## Fe2MnNi9 in P-3m1, trigonal, +3% biaxial strain in the (0001) plane
PBEsol results
net magnetic moment μ: 1.21 Bohr magnetons per atom

## BP in P-6m2, hexagonal
SevenNet-l3i5 (machine-learned potential) results
remark: doubtful: it includes the strain energy of another functional's geometry
energy difference ΔE with respect to the P63/mmc phase: 45.87 meV per atom

## Pb3SnTi2O9 in P4mm
PBEsol results
theoretical band gap: 1.62 eV

## GeNi2Ru2Si in P-6m2, hexagonal
PET-OMat-S (machine-learned potential) results
Hill-averaged shear modulus GH: 81.35 GPa
polycrystalline Young's modulus (Hill): 217.3 GPa
single-crystal elastic constant C11: 340.8 GPa
single-crystal elastic constant C12: 209.5 GPa
single-crystal elastic constant C13: 144.7 GPa
single-crystal elastic constant C33: 313.8 GPa

## LaScO3 in P3m1, at 4.5 GPa
WC results
cell volume per atom: 13.1 Å3/atom
experiment: LaScO3 (Pnma) at ambient pressure: volume = 13.31 Å³/atom (diffraction)

## ordered K0.4Na0.6Cl in I4/mmm, tetragonal
HSE06 results
theoretical band gap: 6.31 eV

## type-VIII clathrate Si, at 1 GPa
PBE results
me*: 0.68 m₀
experiment: Si (phase not stated) at ambient pressure: electron mass = 0.19 m_e (lowest value of the anisotropic mass)

## O2Ti-II in Pbcn, orthorhombic
PBE results
theoretical Eg (direct): 2.716 eV
experiment: O2Ti (anatase, I41/amd): smallest direct gap = 3.5 eV

## F2HK in I4/mcm, tetragonal, -1.2% biaxial strain in the (110) plane
PET-OMAD-S (machine-learned potential) results
strain energy: 0.725 meV per atom
direction-averaged in-plane stress σip (positive for tension): -0.737 GPa

## Zr2CS MAX phase in P63/mmc, +2.4% biaxial strain in the (11-20) plane
PW91 results
electronic density of states near the Fermi level (within about 0.2 eV): 0.209 states/eV per atom

## half-Heusler FeSbTa in F-43m, cubic, +0.5% biaxial strain in the (001) plane
GW (G0W0@PBE) results
theoretical band gap: 0.55 eV
experiment: unstrained FeSbTa (F-43m): band gap = 0.53 eV (room-temperature FTIR reflectance)

## GaMnPt in P6_3/mmc, hexagonal, +0.5% uniaxial strain along [1-100]
PET-OMat-S (machine-learned potential) results
strain energy: 0.130 meV per atom
uniaxial tensile stress (negative in compression): 0.587 GPa

## wolframite-type O4ScTa, -4.5% biaxial strain in the (001) plane
PET-MAD-S 1.6+D3(BJ) (machine-learned potential) results
lowest optical phonon frequency at Γ (imaginary shown as negative): 113.9 cm⁻¹

## Zn2Cu in Fd-3m
optB88-vdW results
theoretical band gap: 0.00 eV

## Ge3Si in P-4m2, -1% uniaxial strain along [001]
GFN1-xTB (tight binding) results
remark: without LO-TO splitting
ω_max(Γ): 321 cm⁻¹

## Al2Se4Zn in I-4, tetragonal
PBE results
cell volume per atom: 24.8 Å3/atom
experiment: volume = 23.58 Å³/atom (diffraction)

## Li2Ni3O8Sb in R-3m, rhombohedral
r2SCAN results
electronic density of states near the Fermi level (within about 0.4 eV): 0.338 states/eV per atom
spin polarization ratio near the Fermi energy: 99.99 %
largest on-site spin moment: 0.909 μ_B

## ordered TaAs1.5P0.5 in Cm, monoclinic, +1% uniaxial strain along [001]
PBEsol results
lowest optical phonon frequency at Γ (imaginary shown as negative): 125.9 cm⁻¹

## Al3B5N8 in Cm, monoclinic
LDA results
cell volume per atom: 11.0 Å3/atom

## O2Si in I4/mmm, tetragonal, -1% uniaxial strain along [100]
Vashishta (force field) results
strain energy: 0.273 meV per atom
uniaxial tensile stress (negative in compression): -0.502 GPa

## HgCdTe2 in F-43m
r2SCAN+rVV10 results
remark: doubtful: it includes the strain energy of another functional's geometry
total energy with respect to the P-4m2-ordered phase: -1.122 meV per atom

## ordered Hf0.5Ti0.5O2 in P2_1, monoclinic, +0.8% biaxial strain in the (001) plane
PBEsol results
unit-cell parameter a: 4.985 Å
b lattice parameter: 5.074 Å
c: 5.087 Å
ρ: 7.609 g/cc
⟨dNN⟩: 1.989 Å
shortest Hf–neighbor distance in the first coordination shell: 2.041 Å
experiment: unstrained Hf0.5Ti0.5O2 (Pbcn): density = 7.21 g/cm³

## FHY in F-43m, cubic, at 8 GPa
LDA results
electronic density of states near the Fermi level (within about 0.2 eV): 0.360 states/eV per atom
Fermi velocity averaged over the Fermi surface: 4.870 10⁵ m/s

## AsCuSe2 in I-42d, tetragonal
PET-OMAD-S (machine-learned potential) results
energy difference ΔE with respect to the R3m phase: -13.35 meV per atom

## AlN8Sc6Y in Pm, monoclinic
LDA results
average nearest-neighbor distance at the 6-coordinate Al site: 2.176 Å

## B2CoNi in Pmn2_1, orthorhombic
PBEsol results
formation energy: -0.39 eV atom⁻¹

## AlCuMo2 in P4/mmm, tetragonal
PBE results
ρ: 8.004 g/cc
⟨dNN⟩: 2.627 Å
unit-cell parameter a: 3.715 Å
c: 4.246 Å
average nearest-neighbor distance at the 12-coordinate Mo site: 2.756 Å

## double perovskite Cs2AgInF6 in Fm-3m
r2SCAN results
theoretical band gap: 2.75 eV

## BaO6SrZr2 in Amm2, orthorhombic
PBEsol results
lowest optical phonon frequency at Γ (imaginary shown as negative): -28.94 cm⁻¹

## Ga2InLuO6 in Cm, monoclinic
MACE-MPA-0 (machine-learned potential) results
formation energy: -2.31 eV atom⁻¹

## NbWCo4 in F-43m
MACE-MPA-0 (machine-learned potential) results
remark: without LO-TO splitting
ω_max(Γ): 325 cm⁻¹

## TaCu in P63/mmc
PBE results
unit-cell parameter a: 4.032 Å
c: 4.687 Å
ρ: 12.31 g/cc
⟨dNN⟩: 2.475 Å
shortest Cu nearest-neighbor distance: 2.343 Å